First-principles data

At the HSE06@PBE level, MoSeTe (space group P-6m2) (+1.5% shear strain between [11-20] and [0001]) shows a calculated band-gap energy of 0.80 eV.

As measured, Ni (Fm-3m) has a C12 of 154.9 GPa (fcc, 298 K), a C44 of 124.2 GPa (single crystal, 298 K), an ordered moment of 0.6 μB (fcc, for Ni, 0 K, neutron diffraction), a Poisson's ratio of 0.31 (fcc, 298 K), a longitudinal speed of sound of 5.6 km/s (approximate) and a transverse speed of sound of 3080 m/s (fcc). At the PBEsol level, face-centered cubic nickel shows an elastic constant C12 of 185.6 GPa, an elastic constant C44 of 152.3 GPa, a largest local spin magnetic moment μ_spin of 0.708 Bohr magnetons, an isotropic Poisson ratio (VRH) of 0.293, a longitudinal acoustic velocity (polycrystalline average) of 6.370 km s⁻¹ and an isotropic aggregate VS of 3.446 km s⁻¹.

Measurements on Si (Fd-3m) find a volume of 20.02 Å³/atom (300 K, diffraction). At the PET-OMAD-S (machine-learned potential) level, diamond cubic silicon shows a cell volume per atom of 20.1 Å³ per atom.

At the PET-OMat-S (machine-learned potential) level, AgNiY2Mg (space group #65) (biaxial ε∥ = +4.5%, (100) plane) shows a ΔE vs. the undeformed cell of 24.35 meV/atom and an average of the two in-plane principal stresses (tension taken as positive) of 3.732 GPa.

At the rev-vdW-DF2 level, MoReO6 (space group #38) shows a calculated band-gap energy of 0.00 eV.

In experiments on Li16Nb2N8O (R-3), a = 5.984 Å (single crystal, single-crystal diffraction). At the PBE level, Li16Nb2N8O (space group R-3) shows a length of lattice vector a of 5.974 Å, a unit cell dimension c of 25.44 Å, a mass density of 2.692 g/cm^3 and a mean nearest-neighbour distance of 2.011 Å.

According to SevenNet-l3i5 (machine-learned potential), Tl2KAsO4 (space group #121) (remark: without LO-TO splitting) has a maximum zone-center phonon frequency (no LO-TO splitting) of 715 cm⁻¹.

At the MEAM (force field) level, PdNi2 (space group Immm) shows a bulk modulus B0 of 188 GPa.

According to HSE06@PBE, SrBaF2Cl2 (space group #74) (+1% axial strain along [010] at fixed cross-section) has a calculated direct band gap of 7.097 eV.

At the MACE-MPA-0 (machine-learned potential) level, SnPbLa2Se6 (space group #87) shows a wavenumber of the lowest-lying optical phonon at the Brillouin zone centre (negative if imaginary) of -96.06 cm⁻¹.

Measurements on NaMo6Se8 (R-3) at ambient pressure find a = 9.572, c = 11.716 Å (300 K, diffraction). According to PBEsol, NaMo6Se8 (space group R-3) (at 4 GPa) has a length of lattice vector a of 9.231 Å, a unit cell dimension c of 11.60 Å, a mass density of 7.160 g/cm^3, a mean nearest-neighbour distance of 2.516 Å, a shortest bond length from Mo to its first coordination sphere of 2.493 Å and a maximum first-shell Mo–neighbour separation r_max of 2.763 Å.

According to PBEsol, Si8Ge7C (space group #216) (biaxial ε∥ = +2%, (001) plane) has a D(E) averaged from about 0.4 eV below to about 0.4 eV above EF of 0.110 states/eV per atom and an average of the two in-plane principal stresses (tension taken as positive) of 2.820 GPa.

At the PBEsol level, GaAlAs2 (space group #115) (biaxial ε∥ = -0.8%, (001) plane) shows a strain perpendicular to the (001) plane of 0.767 %.

According to LDA, SnTiS3Te (space group #156) (biaxial ε∥ = +0.5%, (0001) plane) has a cell volume per atom of 22.0 Å³ per atom.

According to vdW-DF2, NiFeB2 (space group #38) (+1.5% shear deformation between [001] and [010]) has a D(E) averaged from about 0.2 eV below to about 0.2 eV above EF of 0.374 states/eV per atom, an average vF of 3.576 10⁵ m/s, a spin polarization around the Fermi energy of 12.59 % and a largest local spin magnetic moment μ_spin of 1.185 Bohr magnetons.

According to MACE-MPA-0 (machine-learned potential), Al7Cu4Ni (space group #47) has a bulk modulus B0 of 102 GPa.

At the PBE level, Cd4YSbO4 (space group #123) (keeping the YCd4AsO4 lattice) shows a mean nearest-neighbour distance of 2.303 Å and an average Sb-site bond length (8 nearest neighbors) of 2.900 Å.

According to PBEsol, a sheet of MoWS4 has a valence band maximum below the vacuum level of 5.83 eV.

According to MACE-MPA-0 (machine-learned potential), AlInMgO4 (space group #160) (pressurized to 3 GPa) has a cell volume per atom of 11.3 Å³ per atom.

According to SevenNet-0 (machine-learned potential), TlAgI2 (space group #140) (biaxial ε∥ = -0.5%, (001) plane) has a wavenumber of the lowest-lying optical phonon at the Brillouin zone centre (negative if imaginary) of 13.15 cm⁻¹.

According to PET-OMat-S (machine-learned potential), Ru3CoSi8 (space group #166) has an isotropic shear modulus μ (Hill approximation) of 37.29 GPa, an E_VRH of 104.1 GPa, an elastic constant C11 of 197.9 GPa, an elastic constant C12 of 132.7 GPa, an elastic constant C13 of 152.7 GPa and an elastic constant C33 of 234.9 GPa.

At the PBE level, Ru7Nb4Ta3 (space group #99) (biaxial ε∥ = +2.25%, (001) plane) shows a D(E) averaged from about 0.4 eV below to about 0.4 eV above EF of 1.030 states/eV per atom and an average of the two in-plane principal stresses (tension taken as positive) of 5.644 GPa.

When unstrained Si3N4 (Fd-3m) is measured, the band gap is 5.05 eV. At the GFN1-xTB (tight binding) level, γ-silicon nitride (space group #227) (+1% biaxial strain in (001), no Poisson relaxation) shows a calculated band-gap energy of 4.38 eV.

According to HSE06, a sheet of ZrSSe has a calculated band-gap energy of 1.70 eV.

At the PBEsol level, ZnMg3O4 (space group #65) (-2.4% axial strain along [010] at fixed cross-section) shows a calculated band-gap energy of 3.43 eV.

According to PBE, a sheet of MoCrSn2Te6 (keeping the Ge2CrMoTe6 lattice) has a mean nearest-neighbour distance of 2.779 Å, a distance between the outermost atomic planes of 3.629 Å and an average Sn-site bond length (4 nearest neighbors) of 2.795 Å.

According to rev-vdW-DF2, PbSnSeTe (space group #31) has a mass density of 7.143 g/cm^3, a mean nearest-neighbour distance of 2.922 Å, a length of lattice vector a of 4.429 Å, a b-axis length of 12.12 Å, a unit cell dimension c of 4.612 Å and an average Pb-site bond length (3 nearest neighbors) of 3.101 Å.

At the PBEsol level, BaTeSe (space group #69) (biaxial ε∥ = +0.5%, (010) plane) shows a length of lattice vector a of 8.831 Å, a b-axis length of 9.555 Å, a unit cell dimension c of 9.790 Å, a mass density of 5.530 g/cm^3, a mean nearest-neighbour distance of 2.885 Å and a shortest bond length from Te to its first coordination sphere of 2.762 Å.

According to PBEsol, Mo2WZrN4 (space group #10) (biaxial ε∥ = -1%, (010) plane) has a D(E) averaged from about 0.2 eV below to about 0.2 eV above EF of 0.436 states/eV per atom, a ΔE vs. the undeformed cell of 4.692 meV/atom and an average of the two in-plane principal stresses (tension taken as positive) of -7.002 GPa.

According to MS2, InAu2 (space group #194) has a D(E) averaged from about 0.2 eV below to about 0.2 eV above EF of 0.239 states/eV per atom.

According to r²SCAN, GaIn3Te2Se2 (space group #22) (pressurized to 3 GPa) has a length of lattice vector a of 6.909 Å, a b-axis length of 11.10 Å, a unit cell dimension c of 11.31 Å, a mass density of 6.334 g/cm^3, a mean nearest-neighbour distance of 2.843 Å and a shortest bond length from Ga to its first coordination sphere of 3.341 Å.

At the GW (G0W0 from PBE) level, zinc-blende germanium carbide (space group #216) (biaxial ε∥ = +1%, (001) plane) shows a calculated band-gap energy of 2.07 eV.